[rVV10] Nb3Co3GeSi2 (P-6): magnetization M = 0.2 μB per atom
[PBE+U] F₃MnO₃V₂ (Pmn2₁, orthorhombic): magnetization M = 0.9 μB per atom
[HSE06] vanadium tin sulfide (VSnS₄), two-dimensional structure, both in-plane lattice constants changed by +1.5%: magnetization M = 0.2 μB per atom
[r²SCAN] Co2NiBi6O18 (P321): magnetization M = 0.1 μB per atom
[GGA-PBE] CNbSnV (P3m1, trigonal), under 12 GPa pressure: magnetization M = 0.1 μB per atom
[GGA-PBE] TiVO4 (I41md), +2.25% biaxial strain in the (001) plane: magnetization M = 0.2 μB per atom
[PW91] Cu-Pt-Ni compound Cu₂PtNi (P3m1, trigonal): magnetization M = 0.1 μB per atom
[GGA-PBE] Mn2AuGe (P4/mmm): magnetization M = 0.0 μB per atom
[WC] BCCo (P6̄m2, hexagonal), under 3 GPa pressure: magnetization M = 0.5 μB per atom
[PBE+U] potassium iron manganese oxide (K₅Fe₂MnO₆) (I4̄2d, tetragonal): magnetization M = 0.9 μB per atom
[LDA+U] hafnium vanadium oxide (HfVO₄) (P4̄m2, tetragonal): magnetization M = 0.2 μB per atom
[r²SCAN] Fe-Co compound Fe₃Co (R3̄m, rhombohedral): magnetization M = 2.4 μB per atom; vs measured: Fe3Co (phase not stated): saturation moment per atom 2.5 μB (approximate peak value of Fe-Co alloys near this composition)
[GGA-PBEsol] Co-Pd compound CoPd (P6̄m2, hexagonal): magnetization M = 1.1 μB per atom; vs measured: CoPd (phase not stated): saturation moment per atom 1.16 μB
[r²SCAN] Heusler Co₂GaMn: magnetization M = 1.1 μB per atom; vs measured: saturation moment per atom 1.018 μB (single crystal, 5 K, SQUID magnetometry)
[GGA-PBEsol] Ti-Au compound TiAu₂ (I4/mmm, tetragonal), (001)-plane biaxial strain: +0.8%: magnetization M = 0.1 μB per atom
[GGA-PBEsol] Fe-Co-Ni compound Fe₄Co₃Ni (Cmmm, orthorhombic): magnetization M = 2.1 μB per atom
[GGA-PBEsol] lithium iron hydride (LiFeH₄) (Cmmm, orthorhombic): magnetization M = 0.3 μB per atom
[GGA-PBE] lithium vanadium iodide (LiVI₄), two-dimensional structure (remark: not the ground state): magnetization M = 0.0 μB per atom
[GGA-PBE] strontium cobalt arsenide (SrCo₂As₄) (Fddd, orthorhombic): magnetization M = 0.1 μB per atom
[revPBE] Sr-Zr-Fe compound SrZrFe₄ (F4̄3m, cubic), under 16 GPa pressure: magnetization M = 0.9 μB per atom
[vdW-DF] CaCu5-type LaNi₅, under 4 GPa pressure (remark: doubtful: the smearing may have much effect on the result): magnetization M = 0.2 μB per atom
[GGA-PBE] Ni-Pt compound Ni₃Pt (P6̄m2, hexagonal): magnetization M = 0.6 μB per atom; vs measured: Ni0.75Pt0.25 (alloy): saturation moment per atom 0.44 μB
[r²SCAN] ReS₂Se₂W, two-dimensional structure, in the NbWS₂Se₂ lattice: magnetization M = 0.1 μB per atom
[LDA] fcc Ni: magnetization M = 0.6 μB per atom; vs measured: saturation moment per atom 0.61 μB (fcc)